First-principles data

With HSE06@PBE, we obtain for calcite-type GaBO₃ (space group R3̄c, #167) (+2.4% biaxial strain in the (0001) plane) a computed min. direct gap of 5.542 eV.

Calculations on ordered Mg₀.₅Zn₀.₅Se₀.₂₅Te₀.₇₅ (space group Fmm2, #42) (-1.5% uniaxial strain along [100]) with DFT-PBEsol yield a strain-induced change in total energy of 1.125 meV atom⁻¹ and an applied uniaxial stress (σ > 0 for tension) of -0.789 GPa.

With EAM (force field), we obtain for B2 NiAl (-0.75% biaxial strain in the (001) plane) a frequency of the lowest Γ-point optical mode (negative values denote imaginary frequencies) of 324.3 cm^-1.

Calculations on Pb4C3Ge (space group Amm2) (-2% biaxial strain in the (010) plane) with DFT-r2SCAN yield a cell length a of 3.796 Å, a b-axis lattice constant of 8.110 Å, a c-axis length of 11.12 Å, a mass density of 9.093 g cm⁻³, a nearest-neighbor distance averaged over all atoms of 2.350 Å and a shortest C–X distance (X in the first shell) of 2.287 Å.

Calculations on Re2Mo2S7Se (space group P3m1) with PBE+D3(BJ) yield an atomic volume of 17.3 A^3/atom.

With rVV10, we obtain for GeTe (space group Pnma) a mass density of 5.705 g cm⁻³, a nearest-neighbor distance averaged over all atoms of 2.893 Å, a cell length a of 12.32 Å, a b-axis lattice constant of 4.282 Å, a c-axis length of 4.421 Å and a shortest distance between germanium and a neighbouring atom of 2.893 Å. As measured, GeTe (rhombohedral, low-temperature, R3m) has a density of 6.2 g/cm³ (experimental density).

Calculations on Cd₃Se₃O₁₀ (space group P2₁, #4) (-4.5% biaxial strain in the (010) plane) with DFT-PBEsol yield an atomic volume of 13.6 A^3/atom. In the lab, unstrained Cd3Se3O10 (P21) shows a volume of 14.24 Å³/atom (293 K, diffraction).

With DFT (LDA), we obtain for Sr₂ZrNbO₆ (space group P4/mmm, #123) a formation energy from the elements of -3.62 eV atom⁻¹.

With DFT-PBE, we obtain for zinc-blende ZnSe (space group F4̄3m, #216) (-1% biaxial strain in the (111) plane) a frequency of the lowest Γ-point optical mode (negative values denote imaginary frequencies) of 197.8 cm^-1.

With DFT-r2SCAN, we obtain for NaBaV₂F₁₁ (space group I4/m, #87) a net spin moment of 0.00 μ_B/atom.

Calculations on ordered Ge₀.₅SiSn₀.₅C (space group P3m1, #156) (+3.6% biaxial strain in the (0001) plane) with MS2 yield a density of states within about 0.2 eV of the Fermi energy of 0.066 states/eV per atom.

With GLLB-SC, we obtain for ordered Hg₀.₂₅Mg₀.₇₅S (space group P3m1, #156) a hole effective mass mh* harmonically averaged over directions of 0.573 mₑ.

Calculations on CoBr2 (space group P-3m1) with rev-vdW-DF2 yield a net spin moment of 0.99 μ_B/atom.

Calculations on Hf₃Zr₂CN₄ (space group R3m, #160) (+1% biaxial strain in the (10-10) plane) with MACE-MPA-0 (machine-learned potential) yield an atomic volume of 12.2 A^3/atom.

With AM05, we obtain for Cu2Pt (space group Immm) (remark: doubtful: it includes the strain energy of another functional's geometry) a formation energy from the elements of -0.11 eV atom⁻¹.

Calculations on AgIn₂ (space group R3̄m, #166) with r2SCAN+rVV10 yield a density of states within about 0.2 eV of the Fermi energy of 0.361 states/eV per atom and a Fermi-surface average of vF of 12.00 10⁵ m/s.